Compound, Symmetry, System, measured, Functional, Result
Ag4InY, Cmmm, -, -, rMS-RPBEl, N(E) within ~0.2 eV of EF 0.448 states/eV per atom
S2As2O9, P21/c, at 1.5 GPa, -, LMBJ, CBM effective mass 1.81 m0
O2SSbZr4, P-6m2, using the Zr4C2SbS cell parameters, -, HISS, theoretical Eg 0.00 eV
BaHgP2Sr, Cmc2_1, -, -, HSE06 hybrid DFT, theoretical Eg 1.04 eV
HfS4Se4Zr3, P3m1, -, -, r²SCAN+D3(BJ), ΔEf -1.72 eV atom⁻¹
Tl2MnSnTe4, I-42m, -, -, DFT-LDA, theoretical Eg 0.46 eV
ordered Cd0.25Zn0.75Se, I-42m, -, "Cd0.25Zn0.75Se (alloy, F-43m): band gap 2.46 eV (film, 15 K, photoluminescence)", DD-r²SCANH, theoretical smallest direct gap 2.407 eV
Mg4S7SeZn4, P3m1, "+3% (10-10) biaxial strain, out-of-plane dimension fixed", -, HSE06 hybrid DFT, mean nearest-neighbour distance 2.432 angstrom; distance from selenium to the closest atom in its first coordination shell 2.538 angstrom; longest Se bond length in the first coordination shell 2.647 angstrom